Simulation summary

Within PBE, the (1 0 0) surface plane of ordered AlP0.2As0.8 (Imm2) (8.0 Å film) is found to have an E_surf of 0.73 J/m².
SnSi3GeC5 (C2221) was studied in mBJ, where its calculated energy band gap equals 2.05 eV.
The (0 1 0) surface plane of ordered Mg0.25Zn0.75O (Cm) (4.9 Å film) was studied in HSE06@PBE, where its electron affinity equals 3.65 eV.
ZrTiGe2Si2 (C2) was studied in PET-OMat-S (machine-learned potential), where its average volume per atom equals 16.5 Å^3/atom.
The (11-20) surface plane of ordered Mg0.5Zn0.5O (P3m1) (4.9 Å film) was studied in PBEsol, where its electron affinity equals 3.45 eV.
Measurements on the (110) surface of ZnSe (F-43m) find an electron affinity of 4.12 eV ((110) face, photoemission ionisation energy minus band gap). The (110) surface of zinc-blende ZnSe (F-43m) (9.8 Å film) was studied in LDA, where its electron affinity equals 4.02 eV.
WSi3C4 (P3m1) was studied in PET-MAD-S 1.6 (machine-learned potential), where its bulk modulus K equals 223 GPa.
Within r2SCAN, a freestanding sheet of zirconium disulfide (P-3m1) (2 layers) is found to have a calculated lowest direct bandgap of 1.972 eV.
Cs3K9Zn2Se8 (Cm) was studied in PBE, where its average volume per atom equals 35.6 Å^3/atom.
Experiment gives Al2O3 (R-3c) a mean surface energy of 1 J/m² (from equilibrium with liquid nickel, sessile drop). Within PBE, the (0001) surface plane of sapphire (alumina) (4.3 Å film) (remark: doubtful: it includes the strain energy of another functional's geometry) is found to have an E_surf of 1.75 J/m².
A neutral W vacancy in bcc tungsten (32-atom cell) was studied in PBE, where its N(E) within ~0.4 eV of E_F equals 0.457 states/eV per atom.
L12 NiPt3 (Pm-3m) was studied in r²SCAN+rVV10, where its net spin moment equals 0.46 μB/atom.
Within r2SCAN, Ir replacing Pt in BaPtSi3 (I4mm) (1 in 5) (remark: doubtful: it includes the strain energy of another functional's geometry) is found to have a substitution energy of 0.35 eV.
N substituting for S in SnPtSSe3 (P3m1) (1 in 4) was studied in LDA, where its N(E) within ~0.4 eV of E_F equals 0.189 states/eV per atom.
The (111) surface of pyrite-type PtSb2 (Pa-3) (7.5 Å film) was studied in PET-OMat-S (machine-learned potential) (remark: doubtful: the cell's symmetry or starting geometry may have kept it from a lower structure), where its E_surf equals 1.02 J/m².
Within LDA, the (0001) surface plane of rhombohedral bismuth (11.5 Å film) is found to have a mean nearest-neighbour (NN) spacing of 3.049 angstrom, a slab thickness between the outermost nuclei of 9.358 angstrom and a shortest nearest-neighbor distance of 3.048 angstrom.
The (11-20) surface of InGaAlAs3 (P3m1) (6.2 Å film) was studied in r2SCAN, where its electron affinity equals 4.69 eV.
Measurements on AgI (cubic) find a band gap of 2.8 eV. tetragonal AgI (P4/nmm) was studied in HSE06, where its calculated energy band gap equals 2.26 eV.
A freestanding sheet of HfZrSe2Te2 (P2/m) (2 layers) was studied in rev-vdW-DF2, where its mean nearest-neighbour (NN) spacing equals 2.745 angstrom, its thickness excluding van der Waals radii equals 10.27 angstrom and its mean interlayer spacing ⟨d⟩ equals 6.537 angstrom.
Within PBEsol, S substituting for Br in Cu2SeBr (R3m) (1 in 7) is found to have a N(E) within ~0.4 eV of E_F of 0.561 states/eV per atom.
Within PBEsol, the (1 0 0) surface plane of ordered Zr0.5Ti0.5O2 (C2/m) (12.2 Å film) is found to have an ionization energy of 7.19 eV.
A neutral Sc antisite on the In site in ScInGa2O6 (R3) (40-atom cell, from the pure elements) was studied in PBEsol, where its formation enthalpy equals -4.90 eV.
Within PBE, a freestanding sheet of ordered W0.5Mo0.5Te2 (Pmmn) (1 layer) is found to have an ionization energy of 4.68 eV.
When unstrained RbCl (Fm-3m) is measured, the band gap is 8.29 eV. rubidium chloride (Cmmm) (under -1.2% of biaxial strain in the (110) plane) was studied in MS2, where its calculated largest spacing between adjacent energy levels near the Fermi level equals 5.896 eV and its calculated ε(lowest unoccupied) − ε(highest occupied) equals 5.896 eV.
Within LDA, a freestanding sheet of BiInSe3 (C2/m) (1 layer) is found to have a formation energy of -0.37 eV per atom.
The (0 0 1) surface plane of C54 titanium disilicide (Fddd) (10.6 Å film) was studied in PBEsol, where its E_surf equals 2.12 J/m².
ordered Ta0.5Nb0.5S2 (P-3m1) was studied in r2SCAN (remark: doubtful: it includes the strain energy of another functional's geometry), where its formation energy equals -1.18 eV per atom.
Within PBE, the (1 0 0) surface plane of InGa2P2As (Imm2) (4.0 Å film) is found to have an ionization energy of 5.38 eV.
Within PBEsol, a neutral N vacancy (site 3 of 8) in ordered Ge1.5Si1.5N4 (Pm) (28-atom cell) (remark: doubtful) is found to have a total spin magnetic moment of the cell of 0.500 μB and a highest spin magnetic moment among all atomic sites of 0.059 μB.
In2Ga4As5P (Cm) was studied in r2SCAN, where its effective mass of electrons equals 0.04 m_e.
Within PBEsol, HfTiNbVO8 (Cm) is found to have a calculated energy band gap of 0.00 eV.
Within HSE06, the (11-20) surface of AgScS2 (R3m) (5.6 Å film) is found to have an ionization energy of 6.28 eV.